ilmenite O3SnTi; r2SCAN+U+rVV10; formation enthalpy: -2.55 eV atom⁻¹
NiAs-type PtSb; PBEsol; formation enthalpy: -0.41 eV atom⁻¹ [observed: formation enthalpy -105 kJ/mol (298.15 K, direct synthesis calorimetry)]
Co4Ti3Zn [R-3m, rhombohedral]; r2SCAN; formation enthalpy: -0.36 eV atom⁻¹
SrO2 [C2/c]; r2SCAN+rVV10; formation enthalpy: -2.16 eV atom⁻¹ [observed: SrO2 (tetragonal, I4/mmm): formation enthalpy -153.2 kcal/mol (298 K)]